Within HSE06+D3, half-Heusler TiNiSb is found to have a lattice parameter along the a axis of 5.818 Å. As measured, it has a = 5.872 Å (diffraction).
rock-salt YbSe was studied in r2SCAN-L, where its lattice parameter along the a axis equals 5.838 Å. When it is measured, a = 5.934 Å.
monoclinic KYbSiS4 (P2_1, no. 4) was studied in r2SCANh, where its lattice parameter along the a axis equals 6.364 Å, its lattice parameter b equals 6.589 Å, its lattice constant c equals 8.543 Å and its angle β between lattice vectors a and c equals 107.30 degrees. Experimentally, it has a = 6.316, b = 6.557, c = 8.571 Å (single crystal, 298 K, single-crystal X-ray diffraction, on the paper's own axes).
Within HSE06+D3, tetragonal SrAuSi3 (I4mm, no. 107) is found to have a lattice parameter along the a axis of 4.330 Å and a lattice constant c of 9.827 Å. As measured, SrAuSi3 (I4mm) has a = 4.409, c = 9.947 Å.
CoCO3 (R-3c) was studied in r2SCAN+U, where its lattice parameter along the a axis equals 4.673 Å and its lattice constant c equals 14.861 Å. In experiments on it, a = 4.68 Å (cobaltocalcite).
orthorhombic GdMnO3 was studied in r2SCAN0, where its lattice parameter along the a axis equals 5.852 Å, its lattice parameter b equals 7.394 Å and its lattice constant c equals 5.309 Å. In the lab, GdMnO3 (Pnma) shows a = 5.866, b = 7.431, c = 5.318 Å (diffraction, on the paper's own axes).
Within RPBE, crednerite CuMnO2 is found to have a lattice parameter along the a axis of 5.894 Å, a lattice parameter b of 2.910 Å, a lattice constant c of 5.959 Å and an angle β between lattice vectors a and c of 103.55 degrees. In experiments on it, a = 5.592, b = 2.883, c = 5.892 Å (on the paper's own axes).
monoclinic Mg7Si4O14(OH)2 (C2, no. 5) was studied in HSE, where its lattice parameter along the a axis equals 10.208 Å, its lattice parameter b equals 11.603 Å, its lattice constant c equals 5.668 Å and its angle β between lattice vectors a and c equals 126.40 degrees.
alpha-LaC2 was studied in AM05, where its lattice parameter along the a axis equals 3.896 Å and its lattice constant c equals 6.531 Å. Measurements on LaC2 (I4/mmm) find a = 3.932, c = 6.574 Å (tetragonal CaC2-type, powder XRD).
Li2Pt3B (P4332) was studied in vdW-DF3-opt2, where its lattice parameter along the a axis equals 6.798 Å. In the lab, it shows a = 6.755 Å (filled β-Mn type).
Sr(N3)2 (Fddd) was studied in revPBE, where its lattice parameter along the a axis equals 6.236 Å, its lattice parameter b equals 11.796 Å and its lattice constant c equals 12.539 Å. As measured, it has a = 6.12, b = 11.546, c = 11.826 Å (single crystal, single-crystal X-ray diffraction, on the paper's own axes).
B31 NiSi was studied in r2SCAN-L, where its lattice parameter along the a axis equals 5.159 Å, its lattice parameter b equals 3.336 Å and its lattice constant c equals 5.633 Å. Measurements on it find a = 5.175, b = 3.332, c = 5.609 Å (diffraction, on the paper's own axes).
alpha-La2S3 was studied in r2SCAN0, where its lattice parameter along the a axis equals 7.616 Å, its lattice parameter b equals 4.152 Å and its lattice constant c equals 15.913 Å. When La2S3 (Pnma) is measured, a = 7.66, b = 4.22, c = 15.95 Å (diffraction, on the paper's own axes).
beta-MgMoO4 (C2/m, no. 12) was studied in r2SCAN+D4, where its lattice parameter along the a axis equals 10.260 Å, its lattice parameter b equals 9.243 Å, its lattice constant c equals 7.027 Å and its angle β between lattice vectors a and c equals 107.27 degrees.
1T-TiS2 was studied in r2SCANh, where its lattice parameter along the a axis equals 3.425 Å and its lattice constant c equals 5.990 Å. When it is measured, a = 3.407, c = 5.695 Å (CdI2 type, single crystal, X-ray diffraction).
A15 V3Ga (Pm-3n, no. 223) was studied in revPBE, where its lattice parameter along the a axis equals 4.814 Å. In the lab, V3Ga (Pm-3n) shows a = 4.819 Å (A15).
Within revPBE, D0a NbNi3 is found to have a lattice parameter along the a axis of 4.278 Å, a lattice parameter b of 5.146 Å and a lattice constant c of 4.579 Å. Experiment gives it a = 4.26, b = 5.116, c = 4.565 Å (diffraction, on the paper's own axes).
hexagonal Ti5Ge3 (P6_3/mcm, no. 193) was studied in r2SCANh, where its lattice parameter along the a axis equals 7.524 Å and its lattice constant c equals 5.181 Å. In experiments on it, a = 7.56, c = 5.23 Å (D8_8).
m-HfO2 was studied in BLYP, where its lattice parameter along the a axis equals 5.214 Å, its lattice parameter b equals 5.237 Å, its lattice constant c equals 5.420 Å and its angle β between lattice vectors a and c equals 99.59 degrees. Experimentally, it has a = 5.117, b = 5.175, c = 5.291 Å (on the paper's own axes).
kagome Fe3Sn2 (R-3m) was studied in rev-vdW-DF2, where its lattice parameter along the a axis equals 5.294 Å and its lattice constant c equals 19.612 Å. In the lab, it shows a = 5.344, c = 19.845 Å (rhombohedral).
spinel CdSc2S4 was studied in PBE+D3, where its lattice parameter along the a axis equals 10.691 Å. As measured, it has a = 10.733 Å (spinel).
Within LAK, rhombohedral Bi2Se3 is found to have a lattice parameter along the a axis of 4.263 Å and a lattice constant c of 30.432 Å. When it is measured, a = 4.14, c = 28.59 Å.
monoclinic CoP2 (P2_1/c, no. 14) was studied in vdW-DF3-opt2, where its lattice parameter along the a axis equals 5.527 Å, its lattice parameter b equals 5.529 Å, its lattice constant c equals 5.598 Å and its angle β between lattice vectors a and c equals 114.48 degrees. Experimentally, it has a = 5.55, b = 5.54, c = 5.61 Å (powder, on the paper's own axes).
tetragonal Rh2TiSn (I4/mmm, no. 139) was studied in r2SCAN+D4, where its lattice parameter along the a axis equals 4.107 Å and its lattice constant c equals 7.294 Å.
ThSi2-type USi2 was studied in r2SCANh, where its lattice parameter along the a axis equals 3.949 Å and its lattice constant c equals 14.594 Å. In experiments on it, a = 3.98 Å (X-ray diffraction).
monazite-type SrSeO4 was studied in r2SCAN+D4, where its lattice parameter along the a axis equals 6.846 Å, its lattice parameter b equals 7.324 Å, its lattice constant c equals 8.637 Å and its angle β between lattice vectors a and c equals 127.13 degrees. In the lab, it shows b = 7.34 Å (single crystal, single-crystal X-ray diffraction, on the paper's own axes).
Within r2SCAN0, defect chalcopyrite HgIn2Te4 (I-4) is found to have a lattice parameter along the a axis of 6.326 Å and a lattice constant c of 12.484 Å. Measurements on it find a = 6.186, c = 12.37 Å (defect chalcopyrite, 298 K, structure assignment marked uncertain).
Within revPBE, C14 ScFe2 (P63/mmc) is found to have a lattice parameter along the a axis of 4.962 Å and a lattice constant c of 8.129 Å. Measurements on ScFe2 (P63/mmc) find a = 4.954, c = 8.104 Å (powder, energy-dispersive XRD at zero pressure).
Within revPBE, Ni2ZrSn (Fm-3m) is found to have a lattice parameter along the a axis of 6.351 Å. As measured, Ni2ZrSn (Fm-3m) has a = 6.266 Å (diffraction).
Within vdW-DF3-opt2, 2H graphite (C) is found to have a lattice parameter along the a axis of 2.463 Å and a lattice constant c of 6.601 Å. When it is measured, a = 2.461, c = 6.708 Å (graphite, 300 K, pyrolytic graphite).
Within HSE06+D3, Ba3Ho2P4S16 (Pbcn) is found to have a lattice parameter along the a axis of 18.808 Å, a lattice parameter b of 10.105 Å and a lattice constant c of 12.419 Å. When Ba3Ho2P4S16 (Pbcn) is measured, a = 19.088, b = 10.248, c = 12.565 Å (293 K, diffraction, on the paper's own axes).
Within optB86b-vdW, trigonal CaZn2P2 (P-3m1, no. 164) is found to have a lattice parameter along the a axis of 4.015 Å and a lattice constant c of 6.764 Å. In experiments on it, a = 4.038, c = 6.836 Å (CaAl2Si2 type, X-ray diffraction).